| Crystal | Space group | Case | Method | Remark | Highest zone-center phonon frequency [cm-1] | measured |
|---|---|---|---|---|---|---|
| cubic MoC | Fm-3m | - | r2SCAN | without LO-TO splitting | 324 | - |
| Ni3PtSeTe3 | P3m1 | - | SevenNet-0 (machine-learned potential) | without LO-TO splitting | 197 | - |
| O4 P1 Ta1 | Cmmm | +2% uniaxial strain along [010] | PBEsol | without LO-TO splitting | 782 | - |
| 4H-silicon carbide | - | +1.5% biaxial strain in the (0001) plane | LDA | without LO-TO splitting | 904 | unstrained SiC (3-layer polytype, F-43m): highest zone-centre phonon = 795 cm⁻¹ (Raman) |
| cesium iodide (CsI) | Fm$\bar{3}$m | -1.5% biaxial strain in the (001) plane | PBE+D3(BJ) | without LO-TO splitting | 73 | unstrained CsI (Pm-3m): highest zone-centre phonon = 63.7 cm⁻¹ (give or take 1.7) |
| Ag1 Al3 La1 | I4mm | on the lattice of LaCuAl3 | PBE | without LO-TO splitting | 363 | - |
| Pb3Si4Ge7 | Cm | - | PET-OMat-S (machine-learned potential) | without LO-TO splitting | 363 | - |
| CuPt-ordered GaAlAs$_2$ | - | -2.25% uniaxial strain along [0001], other dimensions held | SevenNet-l3i5 (machine-learned potential) | without LO-TO splitting | 344 | - |
| tantalum hemicarbide (Ta$_2$C) | R$\bar{3}$m | - | PBEsol | without LO-TO splitting | 688 | - |
| Al3 Ga1 N1 Sb3 | Cm | - | PET-MAD-S 1.6 (machine-learned potential) | without LO-TO splitting | 643 | - |
| beryllium (Be) | P6$_3$/mmc | +1.6% biaxial strain in the (0001) plane | r2SCAN | without LO-TO splitting | 702 | - |
| Ge1 Hf1 Si3 W3 | Pm | - | MACE-MPA-0 (machine-learned potential) | without LO-TO splitting | 408 | - |
| BAs | P-6m2 | - | LDA | without LO-TO splitting | 853 | BAs (zinc blende, F-43m): highest zone-centre phonon = 697.7 cm⁻¹ (single crystal, Raman spectroscopy) |
| Al4 As1 P2 Sb1 | Pmm2 | - | r2SCAN | without LO-TO splitting | 404 | - |
| As3 B2 Ga1 | Imm2 | +1% biaxial strain in the (001) plane, other dimensions held | PET-OMat-S (machine-learned potential) | without LO-TO splitting | 607 | - |
| lithium hexafluoroantimonate(V) (LiSbF$_6$) | R$\bar{3}$ | - | PBEsol | without LO-TO splitting | 662 | - |
| VC | Fm-3m | on the lattice of NbC | r2SCAN | doubtful: the cells may be in different spin or electronic states, so their differences needn't come from the stated change; without LO-TO splitting | 273 | - |
| sodium lanthanum titanate (NaLaTi$_2$O$_6$) | I$\bar{4}$2m | +1.2% biaxial strain in the (001) plane | PBEsol | without LO-TO splitting | 810 | - |
| Al2CTe | R3m | +4.5% shear strain between [1-100] and [0001] | PET-OMat-S (machine-learned potential) | without LO-TO splitting | 675 | - |
| Al4 As1 P3 | P$\bar{4}$m2 | - | PBE | without LO-TO splitting | 451 | - |
| magnesium germanium nitride (MgGeN$_2$) | P3m1 | +0.5% biaxial strain in the (0001) plane | PBEsol | without LO-TO splitting | 811 | - |
| Ga1 In1 S2 | P3m1 | - | PET-OMat-S+D3(BJ) (machine-learned potential) | without LO-TO splitting | 330 | - |
| Co2 Ni1 Pt1 | Cmmm | - | EAM (force field) | without LO-TO splitting | 285 | - |
| epsilon-iron monosilicide | - | -1.5% uniaxial strain along [111] | SevenNet-0 (machine-learned potential) | without LO-TO splitting | 410 | unstrained FeSi (cubic B20, P213): highest zone-centre phonon = 436 cm⁻¹ (Raman scattering) |
| Al1 In1 N4 Sc2 | P2/m | - | PBEsol | without LO-TO splitting | 677 | - |
| Li1 O6 Rb1 Ta2 | Fm$\bar{3}$m | at 2.5 GPa | PET-OMat-S (machine-learned potential) | without LO-TO splitting | 926 | - |
| boron thiophosphate (BPS$_4$) | I222 | +1.2% biaxial strain in the (001) plane | r2SCAN+D3(BJ) | without LO-TO splitting | 728 | - |
| Cd1 Hg1 Te2 | P3m1 | +2% biaxial strain in the (0001) plane | Stillinger-Weber (force field) | without LO-TO splitting | 194 | - |
| GaAlN2 | P4/mmm | - | PBEsol | without LO-TO splitting | 641 | - |
| Ge1 Hf2 O8 Sn1 | Cm | - | SevenNet-0 (machine-learned potential) | without LO-TO splitting | 871 | - |
| tin(IV) selenide (SnSe$_2$) | - | isolated sheet, -1.2% biaxial strain in its plane | SevenNet-0+D3(BJ) (machine-learned potential) | without LO-TO splitting | 202 | - |
| Ca1 O5 Pb1 Se1 Ti2 | Amm2 | - | PBE | without LO-TO splitting | 791 | - |